DFT results

Crystal; Symmetry; System; Functional; Remark; Result; expt.
tetragonal Ga1 In2 P3; I-4m2; -; PET-MAD-S 1.6 (machine-learned potential); -; "shear modulus (Hill average) 37.01 GPa; Young's modulus (Hill average) 94.12 GPa; elastic constant C11 124.0 GPa; elastic constant C12 27.87 GPa; elastic constant C13 52.60 GPa; elastic constant C33 103.7 GPa"; -
cubic In3 Na1; Pm-3m; -; vdW-DF-cx; -; "shear modulus (Hill average) 13.60 GPa; Young's modulus (Hill average) 35.84 GPa; elastic constant C11 47.33 GPa; elastic constant C12 25.47 GPa; elastic constant C44 15.74 GPa; Poisson's ratio (Hill average) 0.318"; -
gamma-silicon nitride; -; -; DFT-PBE; -; "shear modulus (Hill average) 250.1 GPa; Young's modulus (Hill average) 583.7 GPa; energy relative to the P63/m structure 140.2 meV/atom"; shear modulus = 148 GPa (γ, spinel, nanoindentation), Young's modulus = 583.8 GPa (cubic spinel (gamma), ceramic, Brillouin scattering)
tetragonal Al1 In2 N1 Sb2; I-4m2; -; PET-MAD-S 1.6 (machine-learned potential); -; "shear modulus (Hill average) 25.11 GPa; Young's modulus (Hill average) 66.69 GPa; elastic constant C11 97.45 GPa; elastic constant C12 44.62 GPa; elastic constant C13 52.40 GPa; elastic constant C33 87.54 GPa"; -
tetragonal ZrGeO4 (zirconium germanate); I-4m2; -; PET-OMAD-S (machine-learned potential); -; "shear modulus (Hill average) 55.61 GPa; Young's modulus (Hill average) 151.1 GPa; elastic constant C11 299.6 GPa; elastic constant C12 105.1 GPa; elastic constant C13 135.2 GPa; elastic constant C33 251.6 GPa"; -
trigonal In4 S2 Se1 Te1; P3m1; -; PET-OMAD-S+D3(BJ) (machine-learned potential); -; "shear modulus (Hill average) 15.80 GPa; Young's modulus (Hill average) 41.17 GPa; elastic constant C11 65.62 GPa; elastic constant C12 26.31 GPa; elastic constant C13 19.13 GPa; elastic constant C33 55.81 GPa"; -
rhombohedral As1 Na1 S2; R-3m; at 4.5 GPa; MACE-MPA-0 (machine-learned potential); -; "shear modulus (Hill average) 35.35 GPa; Young's modulus (Hill average) 90.56 GPa; elastic constant C11 130.2 GPa; elastic constant C12 41.77 GPa; elastic constant C13 49.31 GPa; elastic constant C33 87.53 GPa"; -
cubic Ba1 O6 Sr1 Zr2; Fm-3m; -; PET-OMat-S (machine-learned potential); -; "shear modulus (Hill average) 90.72 GPa; Young's modulus (Hill average) 226.5 GPa; elastic constant C11 296.1 GPa; elastic constant C12 76.78 GPa; elastic constant C44 79.89 GPa; Poisson's ratio (Hill average) 0.248"; -
tetragonal O6 Sr2 Ti1 Zr1; P4/mmm; -; SevenNet-l3i5 (machine-learned potential); -; "shear modulus (Hill average) 90.88 GPa; Young's modulus (Hill average) 229.3 GPa; elastic constant C11 278.3 GPa; elastic constant C12 117.4 GPa; elastic constant C13 85.86 GPa; elastic constant C33 306.8 GPa"; -
CaLaTa2O6; Fm-3m; -; MACE-MPA-0 (machine-learned potential); -; "shear modulus (Hill average) 45.77 GPa; Young's modulus (Hill average) 127.7 GPa; elastic constant C11 372.1 GPa; elastic constant C12 119.4 GPa; elastic constant C44 19.40 GPa; Poisson's ratio (Hill average) 0.396"; -
rhombohedral GeSe; R3m; -; DFT (LDA); -; "shear modulus (Hill average) 37.79 GPa; Young's modulus (Hill average) 92.31 GPa; elastic constant C11 128.3 GPa; elastic constant C12 26.84 GPa; elastic constant C13 35.01 GPa"; -
K2ReBr6; Fm-3m; on the lattice of K2ReCl6; DFT-PBE; -; "shear modulus (Hill average) 11.77 GPa; Young's modulus (Hill average) 31.37 GPa; elastic constant C11 41.52 GPa; elastic constant C12 26.22 GPa; elastic constant C44 15.70 GPa; largest spin moment on one atom 2.308 μB"; -
cubic Na2O (disodium oxide); Pn-3m; in the Ag2O lattice; PET-OMat-S (machine-learned potential); -; "shear modulus (Hill average) 13.95 GPa; Young's modulus (Hill average) 38.64 GPa; elastic constant C11 62.06 GPa; elastic constant C12 53.07 GPa; elastic constant C44 28.37 GPa; Poisson's ratio (Hill average) 0.385"; -
trigonal Ga3 In1 S4; P3m1; -; PET-OMat-S+D3(BJ) (machine-learned potential); -; "shear modulus (Hill average) 21.22 GPa; Young's modulus (Hill average) 52.24 GPa; elastic constant C11 97.51 GPa; elastic constant C12 25.45 GPa; elastic constant C13 9.10 GPa; elastic constant C33 40.76 GPa"; -
hexagonal Mo1 Nb2 P4 Ta1; P-6m2; -; MACE-MPA-0 (machine-learned potential); -; "shear modulus (Hill average) 124.8 GPa; Young's modulus (Hill average) 312.2 GPa; elastic constant C11 327.1 GPa; elastic constant C12 127.3 GPa; elastic constant C13 140.0 GPa; elastic constant C33 424.0 GPa"; -
ZrTiMoN3; P3m1; -; PET-OMat-S (machine-learned potential); -; "shear modulus (Hill average) 95.78 GPa; Young's modulus (Hill average) 257.0 GPa; elastic constant C11 368.4 GPa; elastic constant C12 179.3 GPa; elastic constant C13 247.2 GPa; elastic constant C33 364.1 GPa"; -
LiZnPO4; I-4; -; PET-OMat-S (machine-learned potential); -; "shear modulus (Hill average) 28.03 GPa; Young's modulus (Hill average) 73.15 GPa; elastic constant C11 90.22 GPa; elastic constant C12 37.07 GPa; elastic constant C13 55.66 GPa; elastic constant C33 88.43 GPa"; -
rhombohedral As1 Bi1 In1 Sb1; R3m; -; MACE-MPA-0 (machine-learned potential); -; "shear modulus (Hill average) 11.83 GPa; Young's modulus (Hill average) 32.52 GPa; elastic constant C11 57.80 GPa; elastic constant C12 30.06 GPa; elastic constant C13 40.18 GPa; elastic constant C33 53.02 GPa"; -
trigonal Cd4 S5 Te1 Zn2; P3m1; -; Stillinger-Weber (force field); -; "shear modulus (Hill average) 38.47 GPa; Young's modulus (Hill average) 98.17 GPa; elastic constant C11 134.8 GPa; elastic constant C12 48.74 GPa; elastic constant C13 41.72 GPa; elastic constant C33 124.9 GPa"; -
LaGaO3; C2/m; -; DFT-PBEsol; -; "shear modulus (Hill average) 46.28 GPa; Young's modulus (Hill average) 123.4 GPa"; -
Na4HgAs2; R-3m; -; PET-OMat-S (machine-learned potential); -; "shear modulus (Hill average) 11.51 GPa; Young's modulus (Hill average) 29.17 GPa; elastic constant C11 40.22 GPa; elastic constant C12 10.10 GPa; elastic constant C13 7.71 GPa; elastic constant C33 57.66 GPa"; -
rhombohedral C1 Hf2 N3 Ti2; R-3m; -; SevenNet-l3i5 (machine-learned potential); -; "shear modulus (Hill average) 143.9 GPa; Young's modulus (Hill average) 363.3 GPa; elastic constant C11 434.0 GPa; elastic constant C12 161.5 GPa; elastic constant C13 168.3 GPa; elastic constant C33 426.6 GPa"; -
rhombohedral C2 Mo1 Si1; R3m; -; PET-MAD-S 1.6 (machine-learned potential); -; "shear modulus (Hill average) 107.7 GPa; Young's modulus (Hill average) 276.6 GPa; elastic constant C11 383.7 GPa; elastic constant C12 128.5 GPa; elastic constant C13 115.9 GPa; elastic constant C33 429.7 GPa"; -
monoclinic S1 Se7 Sn4; C2; -; SevenNet-l3i5 (machine-learned potential); -; "shear modulus (Hill average) 5.44 GPa; Young's modulus (Hill average) 14.22 GPa; Poisson's ratio (Hill average) 0.307; longitudinal speed of sound in a polycrystal 2.129 km/s; transverse speed of sound in a polycrystal 1.123 km/s; elastic Debye temperature 115.3 K"; -
monoclinic Al2 Ga2 N5 Y1; Cm; -; PET-OMAD-S+D3(BJ) (machine-learned potential); -; "shear modulus (Hill average) 143.9 GPa; Young's modulus (Hill average) 350.3 GPa; Poisson's ratio (Hill average) 0.217; longitudinal speed of sound in a polycrystal 8.171 km/s; transverse speed of sound in a polycrystal 4.909 km/s; elastic Debye temperature 755.4 K"; -
tetragonal Co9 Pd1 Pt2; P4/mmm; -; SevenNet-l3i5 (machine-learned potential); -; "shear modulus (Hill average) 92.68 GPa; Young's modulus (Hill average) 239.6 GPa; elastic constant C11 273.7 GPa; elastic constant C12 149.4 GPa; elastic constant C13 155.4 GPa; elastic constant C33 265.3 GPa"; -
ZrTiGe2; Amm2; -; PET-MAD-S 1.6 (machine-learned potential); -; "shear modulus (Hill average) 38.63 GPa; Young's modulus (Hill average) 103.6 GPa; Poisson's ratio (Hill average) 0.341; longitudinal speed of sound in a polycrystal 4.874 km/s; transverse speed of sound in a polycrystal 2.395 km/s; elastic Debye temperature 308.2 K"; -
cubic perovskite lead titanium oxide; -; -; SevenNet-l3i5 (machine-learned potential); -; "shear modulus (Hill average) 86.59 GPa; Young's modulus (Hill average) 221.9 GPa; elastic constant C11 281.6 GPa; elastic constant C12 113.4 GPa; elastic constant C44 88.30 GPa; Poisson's ratio (Hill average) 0.282"; "C11 = 234 GPa (cubic paraelectric, 783 K), C44 = 62 GPa (cubic paraelectric, 783 K); PbTiO3 (P4mm): Young's modulus = 81 GPa (298 K); PbTiO3 (perovskite, P4mm): Poisson's ratio = 0.2 (ceramic, approximate)"
CuAl; P4/mmm; -; PET-OMat-S (machine-learned potential); doubtful: it relaxed to a cell whose proportions differ from the given one's by over 8%; "shear modulus (Hill average) 38.38 GPa; Young's modulus (Hill average) 103.3 GPa; elastic constant C11 163.3 GPa; elastic constant C12 99.25 GPa; elastic constant C13 94.38 GPa; elastic constant C33 119.6 GPa"; CuAl (body-centred orthorhombic): Young's modulus = 138 GPa
zinc-blende SiGe; F-43m; -; SevenNet-0 (machine-learned potential); -; "shear modulus (Hill average) 31.46 GPa; Young's modulus (Hill average) 83.07 GPa; elastic constant C11 114.2 GPa; elastic constant C12 58.30 GPa; elastic constant C44 34.03 GPa"; -
tetragonal O6 Pb2 Sn1 Ti1; P4mm; -; SevenNet-l3i5+D3(BJ) (machine-learned potential); -; "shear modulus (Hill average) 57.37 GPa; Young's modulus (Hill average) 147.6 GPa; elastic constant C11 250.3 GPa; elastic constant C12 81.90 GPa; elastic constant C13 77.52 GPa; elastic constant C33 124.3 GPa"; -
rhombohedral Li2 O6 Sb1 Ta1; R3; -; CHGNet 0.3.0+D3(BJ) (machine-learned potential); -; "shear modulus (Hill average) 15.86 GPa; Young's modulus (Hill average) 44.07 GPa; elastic constant C11 163.8 GPa; elastic constant C12 81.11 GPa; elastic constant C13 20.62 GPa; elastic constant C33 85.04 GPa"; -